Calculated properties

SnSSe, free-standing 2D crystal
functional: WC
ionization potential (IP): 6.22 eV

CoAgSi2 in Pmn21, #31
functional: PBEsol
remark: doubtful: it includes the strain energy of another functional's geometry
E_form: -0.05 eV atom⁻¹

PdPtGeSi in Pm
functional: LDA
total DOS at the Fermi energy: 0.268 states/eV per atom

Cs2InSbBrCl5 in I4mm
functional: PET-OMat-S (machine-learned potential)
E_form: -1.50 eV atom⁻¹

LiAgPtSn in F-43m, #216
functional: MACE-MPA-0 (machine-learned potential)
VRH shear modulus G: 17.74 GPa
polycrystalline Young's modulus (Hill): 49.89 GPa
elastic modulus C11: 92.79 GPa
elastic modulus C12: 86.82 GPa
elastic modulus C44: 45.81 GPa
Hill-averaged Poisson ratio: 0.406

PtCu2Al3 in P4/mmm
functional: EAM (force field)
remark: without LO-TO splitting
ω_max(Γ): 288 cm-1

BiTaC2 in P63mc
functional: PBE+D3(BJ)
remark: doubtful
lattice constant c: 14.17 Å

FeNi7 in Fm-3m, #225
functional: PBE
calculated density: 8.817 g cm⁻³
nearest-neighbor distance averaged over all atoms: 2.495 Å
lattice constant a: 7.058 Å
average of the 12 shortest interatomic distances from the Fe site: 2.495 Å

CuIn2SnO6 in P-6m2, #187
functional: MACE-MPA-0 (machine-learned potential)
atomic volume: 12.9 A^3/atom

BaAgAs in P63/mmc, #194
functional: LDA
elastic modulus C44: 32.19 GPa
Hill-averaged Poisson ratio: 0.251
speed of sound (longitudinal, polycrystalline): 3.913 km s⁻¹
transverse wave speed cT in a polycrystalline solid: 2.257 km s⁻¹
Debye temperature ΘD from the average sound velocity: 252.3 K

HfW2S3Se3, sheet, +0.5% biaxial strain in its plane
functional: LDA
remark: doubtful
electron affinity χ: 5.56 eV

LiI in P63/mmc
functional: RPBE+D3
remark: without LO-TO splitting
ω_max(Γ): 330 cm-1
measured: LiI (Fm-3m): highest zone-centre phonon 144 cm⁻¹ (film, far-infrared transmission)

ordered Hf0.5Zr0.5O2 in R-3m, #166
functional: PBE
atomic volume: 11.1 A^3/atom

wurtzite GaP in P63mc, #186
functional: WC
bulk elastic modulus: 87 GPa
measured: GaP (zincblende, F-43m): bulk modulus 88 GPa

ordered Ge0.25Si0.75O2 in C2/m, #12, 6 GPa
functional: rigid-ion Morse (force field)
atomic volume: 8.4 A^3/atom

RuCo2Si6 in P-3m1, #164, under uniaxial strain of +1.5% in the [0001] direction
functional: PBEsol
atomic volume: 13.3 A^3/atom